DFT results

Formula	Symmetry	Functional	Result	experiment
monoclinic barium yttrium silver sulfide Ba2YAg5S6	C2/m, #12	PBEsol	min. S–1NN distance 2.372 Å; longest S bond length in the first coordination shell 3.239 Å	-
cubic lithium titanium fluoride Li2TiF6	Fm-3m, #225	SCAN	volume 12 Å³ per atom	Li2TiF6 (P42/mnm): volume 10.64 Å³/atom (diffraction)